Computed values

formula  symmetry  case  method  result  expt.
S2V  #164  +1.2% biaxial strain in the (0001) plane  r2SCAN+rVV10  density of states at the Fermi level 0.899 states/eV per atom; Fermi-surface average of vF 2.735 10⁵ m/s; strain energy Es 2.978 meV per atom; mean in-plane stress (negative in compression) 2.330 GPa  -
Cd3Ge3Ni4  #10  at 5 GPa  r²SCAN  DOS within ~0.2 eV of EF 0.315 states/eV per atom  -
Ir2O8RuW  #47  -4.5% biaxial strain in the (001) plane, other dimensions held  SevenNet-l3i5 (machine-learned potential)  strain energy Es 96.98 meV per atom; mean in-plane stress (negative in compression) -36.16 GPa  -
hcp Au  P63/mmc  -  PBE  volume 18.0 Å³ per atom  volume = 17.77 Å³/atom (diffraction)
cubic perovskite HfO3Pb  -  started as Pm-3m  PBE  heat of formation -2.47 eV per atom  -
CoRuTaTi  #47  on the lattice of TiTaRuAl  r²SCAN  total magnetic moment per atom 0.48 μB per atom  -
GeO4Si  #4  -0.8% uniaxial strain along [001]  PBE  theoretical Eg^dir 4.226 eV  -
AlFeNiRu  #216  +0.8% uniaxial strain along [111]  PBE  volume 12.8 Å³ per atom  -
Ga3InO8Zn2  #166  -  LDA  theoretical Eg^dir 2.234 eV  -
O2Ti-II  -  -1.5% uniaxial strain along [001]  rigid-ion Morse (force field)  strain energy Es 2.391 meV per atom; applied uniaxial stress (σ > 0 for tension) -4.917 GPa  -
MnO6Pb2Ti  #123  -  PBE  DOS within ~0.2 eV of EF 0.125 states/eV per atom; spin polarisation near the Fermi level 93.00 %; highest spin magnetic moment among all atomic sites 2.642 μB  -
As  -  sheet, -1% biaxial strain in its plane  PBE+D3  ionization potential (IP) 3.87 eV  -
alpha-quartz-type AsGaO4  -  -  mBJ  theoretical energy gap 5.74 eV  -
Al4Be5Fe2  #12  -2.4% biaxial strain in the (001) plane  SevenNet-l3i5 (machine-learned potential)  strain energy Es 10.40 meV per atom; mean in-plane stress (negative in compression) -6.433 GPa  -
HfZrN  Cmmm  +2% uniaxial strain along [010], other dimensions held  PBEsol  DOS within ~0.2 eV of EF 0.469 states/eV per atom; strain energy Es 6.597 meV per atom; applied uniaxial stress (σ > 0 for tension) 6.671 GPa  -
Sb  #194  -  PBE  DOS within ~0.2 eV of EF 0.689 states/eV per atom; Fermi-surface average of vF 10.77 10⁵ m/s  -